DFT results

MgSO4 (Cmcm), -1.5% uniaxial strain along [010]
functional: PBEsol
volume per atom: 10.9 Å³/atom
experimental value: unstrained MgSO4 (Cmcm): volume = 10.96 Å³/atom (4 K, diffraction)